Computed values

InTe [Fm-3m]; r2SCAN+rVV10; energy required to separate the solid into free neutral atoms 2.97 eV per atom
YCrO<sub>4</sub> (yttrium chromate(V)) [I4<sub>1</sub>/amd]; r2SCAN meta-GGA; a 7.115 Å; lattice constant c 6.242 Å; vs measured: a = 7.089, c = 6.281 Å (zircon, 300 K, powder XRD)
alpha-KYbW; revPBE+D3; spin moment per Yb atom 0.84 Bohr magnetons
yuanjiangite (AuSn); PBE+D3; a 4.343 Å; lattice constant c 5.602 Å; vs measured: a = 4.323, c = 5.523 Å (NiAs (B8) type, powder, X-ray diffraction)